{"formula": "GaLiO2", "sg": "P41212", "experiment": "GaLiO2 (Pna21): volume = 10.75 Å³/atom (diffraction)", "xc": "DFT (PBEsol)", "mean atomic volume [A^3/atom]": 11}
{"formula": "Sb4NI", "sg": "P3m1", "xc": "DFT-LDA", "mean atomic volume [A^3/atom]": 25}
{"formula": "W2SSe3", "sg": "Pmm2", "xc": "r2SCAN+rVV10", "mean atomic volume [A^3/atom]": 20}
{"formula": "LaCuPCl", "sg": "R3m", "xc": "revPBE", "mean atomic volume [A^3/atom]": 34}
{"formula": "Cu5Ca", "sg": "F-43m", "xc": "MACE-MPA-0 (machine-learned potential)", "mean atomic volume [A^3/atom]": 15}
{"formula": "VTiO4", "sg": "I-4m2", "xc": "DFT (PBEsol)", "mean atomic volume [A^3/atom]": 11}
{"formula": "A15 AuNb3", "experiment": "volume = 17.73 Å³/atom (diffraction)", "xc": "PET-OMat-S (machine-learned potential)", "mean atomic volume [A^3/atom]": 18}
{"formula": "FeYO3", "sg": "Pm-3m", "experiment": "FeYO3 (Pnma): volume = 11.19 Å³/atom (diffraction)", "xc": "PBE+U", "remark": "doubtful", "mean atomic volume [A^3/atom]": 12}
{"formula": "4H-SiC", "case": "-1% uniaxial strain along [11-20]", "experiment": "unstrained SiC (R3m): volume = 10.35 Å³/atom (diffraction)", "xc": "LAK", "mean atomic volume [A^3/atom]": 10}
{"formula": "SnZrBa2O6", "sg": "P4/mmm", "case": "-1.5% uniaxial strain along [001]", "xc": "PET-MAD-S 1.6 (machine-learned potential)", "mean atomic volume [A^3/atom]": 14}
{"formula": "dhcp Al", "case": "at 6 GPa", "experiment": "Al (Fm-3m) at ambient pressure: volume = 16.60 Å³/atom (diffraction)", "xc": "r2SCAN meta-GGA", "mean atomic volume [A^3/atom]": 15}
{"formula": "Ba2SnTiO6", "sg": "P4/mmm", "case": "at 3 GPa", "xc": "DFT (PBEsol)", "mean atomic volume [A^3/atom]": 13}